HSE run on C₆H₆AgNO₄ (P2₁/c, monoclinic) finished: calculated band gap = 3.15 eV
HSE run on RhPdCu (P4/nmm) finished: calculated band gap = 0.00 eV
HSE run on Tl₄Mg₃MnF₁₂ (Im3̄m, cubic) finished: calculated band gap = 4.94 eV
HSE run on CuCoGaO₄ (Imma, orthorhombic) finished: calculated band gap = 1.61 eV
r²SCAN run on Ba₃MgSn (P2₁/c, monoclinic) finished: calculated band gap = 0.00 eV
r²SCAN run on Mg12RuZn6 (R-3) finished: calculated band gap = 0.00 eV
HSE run on C₉H₆BrClO (P2₁/c, monoclinic) finished: calculated band gap = 3.71 eV
r²SCAN run on calcium magnesium silicide (P6̄2m, hexagonal) finished: calculated band gap = 0.12 eV; vs observed: CaMgSi (Pnma): band gap 0.26 eV (photoemission)
HSE run on Sr₃CePu₂N₆ (C2/m, monoclinic) finished: calculated band gap = 1.35 eV
HSE run on Sr₂Cu₂ThSe₅ (C2/m, monoclinic) finished: calculated band gap = 1.33 eV
HSE run on Y6ZnTe5 (C2/m) finished: calculated band gap = 0.00 eV
r²SCAN run on Mg₃Mn₄S₈ (C2/m, monoclinic) finished: calculated band gap = 0.00 eV
GW (G₀W₀@r2SCAN) run on WMoSe₄ (P3̄m1, trigonal) finished: calculated band gap = 1.32 eV; vs observed: Mo0.5W0.5Se2 (monolayer, P63/mmc): optical gap 1.57 eV (monolayer, 300 K, photoluminescence)
r²SCAN run on LaAs3 (C2/m) finished: calculated band gap = 0.00 eV
HSE run on Cu₃(TeO₃)₂F₂ (C2/m, monoclinic) finished: calculated band gap = 3.15 eV
HSE run on C₈H₄Br₂O₂ (C2/c, monoclinic) finished: calculated band gap = 4.59 eV
HSE run on Cu₂TeBr₆ (R3̄, rhombohedral) finished: calculated band gap = 2.23 eV
r²SCAN run on Sr₂Pt₄SbAs₃ (P4̄m2, tetragonal) finished: calculated band gap = 0.00 eV
HSE run on BaCeO₂I (Cmcm, orthorhombic) finished: calculated band gap = 2.56 eV
r²SCAN run on Y₄Fe₂InGe₄ (C2/m, monoclinic) finished: calculated band gap = 0.00 eV
HSE run on K₂MnZr₃S₈ (R3m, rhombohedral) finished: calculated band gap = 1.61 eV
HSE run on rhenium tetrabromide (C2/m, monoclinic) finished: calculated band gap = 1.67 eV
HSE run on CaY2MoO6 (P1) finished: calculated band gap = 2.03 eV
r²SCAN run on Ba₂Pd₆SnP (R3̄m, rhombohedral) finished: calculated band gap = 0.00 eV